According to r2SCAN+U+rVV10 with independent particles and r2SCAN+U+rVV10's gap, CuO<sub>3</sub>Sc [Pnma] has a spread of the onset of absorption between polarisations of 0.00 eV and an electronic permittivity by independent particles of 10.33.
According to Boltzmann equation in r2SCAN, Li3Zr3TiNi4In3Pb [R3m] (temperature: 300) has a mean lattice thermal conductivity at 300 K by the Boltzmann equation in r2SCAN of 4.61 W/(m K), a lattice thermal conductivity in its worst direction at 300 K by the Boltzmann equation in r2SCAN of 4.54 W/(m K), a ratio of the best direction's lattice thermal conductivity to the worst's at 300 K by the Boltzmann equation in r2SCAN of 1.02, a mean width of the phonons, as a share of their frequency, at 300 K by the Boltzmann equation in r2SCAN of 0.67 % and a share of the lattice thermal conductivity that is tunnelling between modes at 300 K by the Boltzmann equation in r2SCAN of 3.50 %.
At the DFT (r2SCAN) level, B<sub>2</sub>CoSc [Pnma] (spin-orbit: if heavy) shows a resistivity at 300 K of a square wire 8 nm wide in r2SCAN, with any correction for spin-orbit coupling of 67.3 μΩ cm.
According to DFT-PBEsol, Tm2B5C [#26] (remark: 4f levels left out) has a calculated band gap of 0.00 eV.
At the phonons at Γ and the response to a field (r2SCAN) level, RbRh5S8 [C2/m] (temperature: 600, bands: hse06, carriers: holes, doping: 19) shows a static permittivity, as AMSET was given it of 20.7 and a polar phonon's effective energy of 10 meV.
According to DFT (r2SCAN), B<sub>2</sub>C<sub>2</sub>Mg [Pbcn] has a density of 2.45 g/cm³, an energy above competing phases of 23 meV/atom and a cohesive energy of 6.07 eV/atom.
According to DFT (r2SCAN), B<sub>3</sub>KSe<sub>5</sub> [Pna2<sub>1</sub>] has a magnetic moment of 0.00 μB per atom.
According to phonons at Γ and the response to a field (r2SCAN+rVV10), ordered Cd<sub>0.8</sub>Zn<sub>0.2</sub>Te [R3m] has a static permittivity, as AMSET was given it of 10.6 and a polar phonon's effective energy of 21 meV.
According to DFT (r2SCAN), Al<sub>3</sub>Ca<sub>3</sub>Si<sub>5</sub>Sr [P3m1] has a bulk modulus of 57 GPa.
According to PBE0, Cs<sub>2</sub>NaO<sub>8</sub>Rb<sub>3</sub>Ta<sub>2</sub> [R3] has a calculated least direct gap of 5.52 eV, a density of 4.52 g/cm³ and an energy above competing phases of 52 meV/atom.
At the Boltzmann equation in PET-OMat, on a structure that the potential relaxed and DFT didn't level, O<sub>6</sub>ThV<sub>2</sub> [C2/m] (temperature: 300) shows a mean lattice thermal conductivity at 300 K by the Boltzmann equation in a learned potential of 5.31 W/(m K), a lattice thermal conductivity in its best direction at 300 K by the Boltzmann equation in a learned potential of 6.13 W/(m K), a lattice thermal conductivity in its worst direction at 300 K by the Boltzmann equation in a learned potential of 3.98 W/(m K), a ratio of the best direction's lattice thermal conductivity to the worst's at 300 K by the Boltzmann equation in a learned potential of 1.54, a mean lattice thermal conductivity with one isotope of each element at 300 K by the Boltzmann equation in a learned potential of 5.31 W/(m K) and a mean width of the phonons, as a share of their frequency, at 300 K by the Boltzmann equation in a learned potential of 3.09 %.
According to Boltzmann equation in r2SCAN, RaCa2Sn3Te3O18 [P312] (temperature: 300) has a mean lattice thermal conductivity at 300 K by the Boltzmann equation in r2SCAN of 5.31 W/(m K), a lattice thermal conductivity in r2SCAN at 300 K in the worst direction of 2.21 W/(m K), a ratio of the lattice thermal conductivity in r2SCAN at 300 K in the best direction to that in the worst of 3.1, a mean width of the phonons, as a share of their frequency, in r2SCAN at 300 K of 1.0 % and a share of the lattice thermal conductivity that is tunnelling between modes at 300 K by the Boltzmann equation in r2SCAN of 5.11 %.
According to DFT-PBEsol, Mg2Ni9Ge7 [P-3m1] has a shear modulus of 63 GPa and a Young's modulus of 163 GPa.
According to DFT (r2SCAN), Tm15H4O15F11 [P3m1] has a bulk modulus of 127 GPa.
According to DFT (r2SCAN), CGa<sub>2</sub>Mo<sub>2</sub> [P6<sub>3</sub>/mmc] has a bulk modulus of 166 GPa. Experiment gives CGa2Mo2 (P63/mmc) a bulk modulus of 139 GPa (synchrotron X-ray diffraction in a diamond anvil cell).
At the DFT (r2SCAN) level, Li2MgGa [F-43m] shows a formation energy of -0.25 eV per atom.